[SevenNet-0 (machine-learned potential)] monoclinic KMgBO₃ (#15): bulk modulus = 70 GPa
[GGA-PBEsol] D03 triiron aluminide, +3.6% biaxial strain in the (111) plane, other dimensions held: net magnetic moment = 1.52 μB/atom; vs expt.: unstrained Fe3Al (Fm-3m): saturation moment per atom = 1.3 μB
[MACE-MPA-0 (machine-learned potential)] hexagonal Mn₅Rh (#189): elastic constant C44 = 48.58 GPa, Poisson's ratio (Hill average) = 0.261, longitudinal speed of sound in a polycrystal = 4.979 km/s, transverse speed of sound in a polycrystal = 2.830 km/s, elastic Debye temperature = 413.6 K
[rev-vdW-DF2] Hf2Si (I4/mcm): lowest optical phonon at the zone centre (negative if imaginary) = 113.9 cm⁻¹
[r²SCAN] hexagonal YNiGe (#194), on the lattice of YNiSi: density of states within about 0.2 eV of the Fermi level = 0.808 states/eV per atom, largest spin moment on one atom = 0.000 μB
[HSE] tetragonal MgZn₃O₄ (#115), +3% biaxial strain in the (001) plane, other dimensions held: calculated band gap = 2.77 eV; vs expt.: MgZn3O4 (alloy, P63mc): band gap = 3.83 eV (film, optical absorption)
[PET-OMAD-S+D3(BJ) (machine-learned potential)] monoclinic Na₃AlAsP (#12) (remark: doubtful: it relaxed to a cell whose proportions differ from the given one's by over 8%): shear modulus (Hill average) = 16.46 GPa, Young's modulus (Hill average) = 41.27 GPa, highest zone-centre vibration of the computed cell = 397.4 cm⁻¹, energy of mixing from Na3AlAs2 and Na3AlP2 in the Ibam structure = 0.693 meV/atom, Poisson's ratio (Hill average) = 0.254, longitudinal speed of sound in a polycrystal = 4.341 km/s
[r2SCAN+rVV10] cubic NaRbTe (#216) (remark: doubtful): hole mass (harmonic mean over directions) = 8.904 m_e
[r²SCAN] rhombohedral Sc₄GaAl₃N₈ (#160): lowest optical phonon at the zone centre (negative if imaginary) = 82.79 cm⁻¹, mean lattice thermal conductivity at 300 K = 8.877 W/(m K), lattice thermal conductivity across the c axis at 300 K = 9.294 W/(m K), lattice thermal conductivity along the c axis at 300 K = 8.042 W/(m K), mean lattice thermal conductivity at 300 K with a single isotope of each element = 8.887 W/(m K)
[OFR2] monoclinic hafnium dioxide, +3% uniaxial strain along [001], other dimensions held: energy relative to the unstrained cell = 8.890 meV/atom, uniaxial stress, positive in tension = 8.976 GPa
[SCAN] rhombohedral KYS₂ (#166): calculated smallest direct gap = 3.461 eV
[SCAN] tetragonal NaSbTe₂ (#99) (remark: doubtful: it includes the strain energy of another functional's geometry): formation energy = -0.46 eV/atom
[r²SCAN] orthorhombic FrCs₃Br₄ (#65), -0.75% biaxial strain in the (010) plane: energy relative to the unstrained cell = 0.575 meV/atom, mean in-plane stress, positive in tension = -0.252 GPa
[HISS] Pb4SSe2Te (C2/m): calculated band gap = 1.00 eV
[HSE] KMgZnBO3Cl2 (R3): volume = 21.4 Å³/atom
[DSH] monoclinic Li₂Ba₂ZrS₅ (#12), -1% biaxial strain in the (001) plane: calculated band gap = 2.49 eV